Computed values

Q: What does r²SCAN+D3(BJ) give for Zr substituting for Ti in TiSn3S5Se3 (Pm) (1 in 4)?
A: The lattice parameter a is 6.425 Å, the b is 3.674 Å, the c-axis lattice parameter is 12.04 Å, the average bond length at the dopant site (6 nearest neighbors) is 2.612 Å and the atomic volume change ΔΩ/Ω0 is 1.024 %.

Q: What does r2SCAN give for orthorhombic K2Ag2TiSe4 (C222)?
A: The lattice parameter a is 6.130 Å, the b is 13.49 Å and the c-axis lattice parameter is 6.094 Å.

Q: What does r2SCAN give for rhombohedral LaLuO3 (R-3)?
A: The lattice parameter a is 5.901 Å, the c-axis lattice parameter is 15.47 Å, the ρ_calc is 7.730 g/cm3, the mean NN distance is 2.242 Å and the average distance from Lu to its 6 nearest neighbors is 2.253 Å.

Q: What does r2SCAN give for the Mg_In defect (site 2 of 2) in orthorhombic ordered In0.8Al0.2Sb (F222) (1 of 12 replaced)?
A: The lattice parameter a is 6.445 Å, the b is 6.483 Å, the c-axis lattice parameter is 32.40 Å, the average bond length at the dopant site (4 nearest neighbors) is 2.796 Å and the atomic volume change ΔΩ/Ω0 is -0.340 %.

Q: What does r2SCAN give for the Bi_Te defect (site 3 of 3) in triclinic BaAg2SiSTe3 (P1) (x_Bi = 5.56%)?
A: The lattice parameter a is 6.525 Å, the b is 6.869 Å, the c-axis lattice parameter is 6.997 Å, the average bond length at the dopant site (3 nearest neighbors) is 2.808 Å and the atomic volume change ΔΩ/Ω0 is 0.171 %.

Q: What does PBEsol give for a film with its surfaces parallel to the (001) planes of NiCu (approximately 12 Å thick)?
A: The lattice parameter a is 3.520 Å, the mean NN distance is 2.445 Å and the out-of-plane distance between the outermost atoms is 10.46 Å.

Task: estimate the r2SCAN result for the S_P defect (site 1 of 2) in trigonal AlB3P2As2 (P3m1) (1 of 8 replaced).
Answer: lattice parameter a 3.425 Å, c-axis lattice parameter 11.60 Å, average bond length at the dopant site (4 nearest neighbors) 2.141 Å and atomic volume change ΔΩ/Ω0 0.724 %

Task: estimate the PBEsol result for Te substituting for Cl in NaCl (Immm) (under +0.75% of biaxial strain in the (110) plane, 1 in 16).
Answer: lattice parameter a 4.038 Å, b 3.997 Å, c-axis lattice parameter 5.653 Å, average bond length at the dopant site (6 nearest neighbors) 3.010 Å and atomic volume change ΔΩ/Ω0 2.854 %

Task: estimate the HSE06 result for Mg6ZrO8 (Fm-3m).
Answer: lattice parameter a 8.573 Å

Task: estimate the r2SCAN result for Al substituting for Zn in CaMgYZn (F-43m) (1 in 8).
Answer: lattice parameter a 7.459 Å, average bond length at the dopant site (8 nearest neighbors) 3.263 Å and atomic volume change ΔΩ/Ω0 0.124 %

Task: estimate the r2SCAN result for the Fe_Co defect (site 1 of 2) in tetragonal MoCo3 (I4/mmm) (x_Fe = 6.67%).
Answer: lattice parameter a 3.615 Å, c-axis lattice parameter 7.068 Å, average bond length at the dopant site (12 nearest neighbors) 2.553 Å and atomic volume change ΔΩ/Ω0 0.610 %

Q: What does r2SCAN give for the Sc_Ti defect (site 1 of 3) in trigonal ordered Hf0.5Ti1.5CAs (P3m1) (1 of 12 replaced)?
A: The lattice parameter a is 3.290 Å, the c-axis lattice parameter is 12.03 Å, the average bond length at the dopant site (3 nearest neighbors) is 2.306 Å and the atomic volume change ΔΩ/Ω0 is 1.199 %.

Q: What does r2SCAN give for the As_Se defect (next to 1 Cu and 2 Ga) in tetragonal CuInGa4Se8 (P-42m) (1 of 16 replaced)?
A: The lattice parameter a is 5.473 Å, the c-axis lattice parameter is 11.54 Å, the average bond length at the dopant site (3 nearest neighbors) is 2.384 Å and the atomic volume change ΔΩ/Ω0 is 0.011 %.

Q: What does r2SCAN give for the F_C defect in MAX-phase Ti2GaC (1 of 8 replaced)?
A: The lattice parameter a is 3.073 Å, the c-axis lattice parameter is 13.29 Å, the average bond length at the dopant site (6 nearest neighbors) is 2.215 Å and the atomic volume change ΔΩ/Ω0 is -0.188 %.

Task: estimate the PBEsol result for Mg2MnNi3 (P63/mmc).
Answer: lattice parameter a 4.871 Å, c-axis lattice parameter 7.670 Å, ρ_calc 5.893 g/cm3, mean NN distance 2.509 Å and minimum nearest-neighbour distance 2.364 Å

Task: estimate the HSE06 result for cubic Cs2KRhF6 (Fm-3m).
Answer: lattice parameter a 9.138 Å, ρ_calc 4.543 g/cm3, mean NN distance 2.295 Å and minimum nearest-neighbour distance 1.983 Å
In experiments on it, a = 9.049 Å (elpasolite, powder) and the density is 4.59 g/cm³ (elpasolite, powder).

Q: What does HSE06 give for In substituting for Tl (site 1 of 2) in Tl6SI4 (P4/mnc) (1 in 24)?
A: The lattice parameter a is 9.479 Å, the c-axis lattice parameter is 9.883 Å, the average distance from the impurity site to its closest neighbour is 2.744 Å and the atomic volume change ΔΩ/Ω0 is -0.120 %.

Q: What does r2SCAN give for orthorhombic CdZn2S2Te (Imm2)?
A: The lattice parameter a is 4.048 Å, the b is 12.45 Å and the c-axis lattice parameter is 5.724 Å.

Task: estimate the r2SCAN result for the C_N defect (site 1 of 3) in hexagonal VW5N6 (P-6m2) (1 of 24 replaced).
Answer: lattice parameter a 2.845 Å, c-axis lattice parameter 17.01 Å, average bond length at the dopant site (6 nearest neighbors) 2.163 Å and atomic volume change ΔΩ/Ω0 0.120 %

Task: estimate the r2SCAN result for the Ge_S defect in cubic Ag4TeO4S (P2_13) (1 of 4 replaced).
Answer: lattice parameter a 8.751 Å, average bond length at the dopant site (4 nearest neighbors) 1.760 Å and atomic volume change ΔΩ/Ω0 0.257 %

Task: estimate the r2SCAN result for Sr2PdAg3Sb4 (P-4m2).
Answer: lattice parameter a 4.689 Å and c-axis lattice parameter 11.61 Å

Q: What does PBEsol give for a (010) film of Au3In5Sn (about 14 Å thick ({110} on the underlying cubic axes))?
A: The lattice parameter a is 4.624 Å, the b is 6.606 Å, the mean NN distance is 2.823 Å and the out-of-plane distance between the outermost atoms is 11.96 Å.

Task: estimate the r2SCAN result for the As_Ge defect in tetragonal GaGe2Bi (I-42d) (1 of 16 replaced).
Answer: lattice parameter a 6.042 Å, c-axis lattice parameter 12.11 Å, average bond length at the dopant site (4 nearest neighbors) 2.664 Å and atomic volume change ΔΩ/Ω0 0.524 %

Task: estimate the PBEsol result for Ca substituting for Na (8-fold site) in Na2UTeO7 (Ama2) (1 in 8).
Answer: lattice parameter a 7.580 Å, b 10.40 Å, c-axis lattice parameter 7.503 Å, average bond length at the dopant site (8 nearest neighbors) 2.555 Å and atomic volume change ΔΩ/Ω0 -0.522 %

Task: estimate the r²SCAN+rVV10 result for monoclinic ordered WS0.25Te1.75 (Pm).
Answer: lattice parameter a 6.037 Å, b 3.489 Å and c-axis lattice parameter 14.14 Å

Q: What does PBEsol give for orthorhombic KU2Se6 (Immm)?
A: The lattice parameter a is 3.932 Å, the b is 5.484 Å and the c-axis lattice parameter is 21.51 Å.
Measurements on KU2Se6 (Immm) find a = 4.059, b = 5.558, c = 21.683 Å (153 K, diffraction, on the paper's own axes).

Q: What does r2SCAN give for the Si_Al defect in orthorhombic ordered In0.5Al0.5P0.75As0.25 (Fmm2) (1 of 8 replaced)?
A: The lattice parameter a is 8.038 Å, the b is 8.172 Å, the c-axis lattice parameter is 11.44 Å, the average bond length at the dopant site (4 nearest neighbors) is 2.345 Å and the atomic volume change ΔΩ/Ω0 is -0.354 %.

Q: What does r2SCAN give for triclinic Ba4Sr4Ca5 (P-1)?
A: The lattice parameter a is 6.080 Å, the b is 11.18 Å and the c-axis lattice parameter is 11.18 Å.

Q: What does r2SCAN give for rhombohedral Pd2AuSn4 (R-3m)?
A: The lattice parameter a is 4.369 Å and the c-axis lattice parameter is 27.89 Å.

Q: What does r2SCAN give for Y2Ni3TiGe4 (P-4m2)?
A: The lattice parameter a is 4.016 Å and the c-axis lattice parameter is 10.30 Å.

Q: What does r2SCAN give for tetragonal RuNiGe4 (I4/mcm)?
A: The lattice parameter a is 5.861 Å and the c-axis lattice parameter is 10.49 Å.

Task: estimate the r2SCAN result for monoclinic ordered Sn0.2Ge0.8 (Cm).
Answer: lattice parameter a 13.71 Å, b 4.139 Å and c-axis lattice parameter 10.16 Å